DFT results

Calculations on a substitutional Se impurity at the I site in a sheet of Sc2PCl2I (1 in 4) with RPBE (remark: doubtful) yield a work function of 4.94 eV.

Calculations on the HfPtSi(010) surface [Pnma] (7.8 Å film) with r2SCAN meta-GGA yield a work function of 4.61 eV.

With DFT (PBEsol), we obtain for the B20 NiSi(001) surface (4.5 Å film) a work function of 4.91 eV. As measured, NiSi (Pnma) has a work function of 4.82 eV.

Calculations on a (110) thin film of TiO2 (about 10 Å thick, with S for the outermost O) with DFT (PBE) yield a work function of 5.90 eV.

With DFT (PBEsol), we obtain for a (11-20) thin film of TiTaC (about 9 Å thick, with V for the outermost Ta) a work function of 3.47 eV.

Calculations on the Ti2HfCN2(001) surface [Immm] (13.9 Å film) with DFT (PBEsol) yield a work function of 3.31 eV.

Calculations on the NaFeAs(100) surface [P4/nmm] (3.9 Å film) with DFT-LDA (remark: doubtful) yield a work function of 3.50 eV. When NaFeAs (P4/nmm) is measured, the work function is 2.45 eV (on the (001) face, by laser photoemission, on a cleaved crystal).

Calculations on the Al2Cu(010) surface [Cmcm] (11.7 Å film) with DFT (PBEsol) yield a work function of 4.51 eV.

Calculations on the NbWMoC3(010) surface [Amm2] (7.4 Å film) with DFT (PBE) yield a work function of 4.20 eV.

With DFT (PBEsol), we obtain for the ordered W0.5Mo0.5Ge0.5Si1.5(010) surface [Amm2] (6.9 Å film) a work function of 4.36 eV.

With WC, we obtain for a (0001) thin film of Cu3Sn (about 8 Å thick, with Ir for the outermost Sn) a work function of 5.03 eV.

Calculations on a sheet of TaSSe [P63mc] (2 layers) with PBE+D3(BJ) (remark: doubtful) yield a work function of 5.48 eV.

With DFT (PBEsol), we obtain for the rocksalt SnAs(001) surface [Fm-3m] (17.2 Å film) a work function of 4.37 eV.

With DFT (PBEsol), we obtain for a substitutional Br impurity at the S site (site 1 of 3) in a sheet of ordered PtSe0.25S1.75 (1 in 21) (remark: doubtful) a work function of 4.91 eV.

With DFT (PBE), we obtain for the C54 TiGe2(001) surface (10.9 Å film) a work function of 3.83 eV.

Calculations on a substitutional Bi impurity at the Pt site in a sheet of PtSe2 (14.3% Bi) with DFT (PBEsol) yield a work function of 5.04 eV.

With r2SCAN+D3(BJ), we obtain for the ordered Sc0.8In0.2N(100) surface [C2/m] (9.2 Å film) a work function of 3.48 eV.

Calculations on the (100) surface of HfWNi4 [C2/m] (11.7 Å film) with DFT (PBEsol) yield a work function of 4.98 eV.

Calculations on the (001) surface of MoPt2 [Immm] (16.5 Å film) with optB88-vdW yield a work function of 5.68 eV.

With WC, we obtain for the Mo3TlSe3(0001) surface [P63/m] (4.5 Å film) (remark: doubtful) a work function of 4.51 eV.

With r2SCAN meta-GGA, we obtain for the LaNi2P2(100) surface [I4/mmm] (4.0 Å film) a work function of 3.41 eV.

Calculations on a sheet of BiTaS4 [Cm] (3 layers) with PBE+D3(BJ) (remark: doubtful: the cells may differ in a second way, such as a distortion that only some of them made, so their differences needn't come from the stated change) yield a work function of 6.13 eV.

With DFT (PBEsol), we obtain for the (001) surface of tetragonal WSi2 [I4/mmm] (15.6 Å film) a work function of 4.53 eV. Experimentally, WSi2 (I4/mmm) has a work function of 4.62 eV.

With DFT (PBE), we obtain for the (101) face of Ba-122 (BaFe2As2) (11.4 Å film) (remark: doubtful) a work function of 4.09 eV. Measurements on BaFe2As2 (122-type iron arsenide, I4/mmm) find a work function of 1.8 eV ((001) face, photoemission spectroscopy).

Calculations on the ε-Ag3Sn(100) surface [Pmmn] (12.2 Å film) with DFT (PBE) yield a work function of 4.40 eV.

With rVV10, we obtain for the NbMo2(0001) surface [P-3m1] (8.4 Å film) a work function of 4.24 eV.

With DFT-LDA, we obtain for an isolated sheet of ordered Hf0.5Zr0.5SeTe [Cm] (1 layer) a work function of 5.10 eV.

With r2SCAN meta-GGA, we obtain for a (111) thin film of RuGe2 (about 14 Å thick, with Ir for the outermost Ge) a work function of 5.60 eV.

Calculations on the PtVSi(10-10) surface [P63/mmc] (10.9 Å film) with DFT (PBEsol) yield a work function of 5.09 eV.

With DFT (PBEsol), we obtain for the (101) surface of CuO [P42/mmc] (5.0 Å film) a work function of 5.63 eV. Measurements on CuO (C2/c) find a work function of 5.34 eV (photoemission).

With DFT (PBE), we obtain for the LaIrSi3(100) surface [I4mm] (4.3 Å film) a work function of 4.11 eV.

With DFT (PBE), we obtain for a (100) thin film of ordered PtGe0.5Si0.5 (about 8 Å thick ({110} on the underlying tetragonal axes), with Sn for the outermost Ge) a work function of 4.30 eV.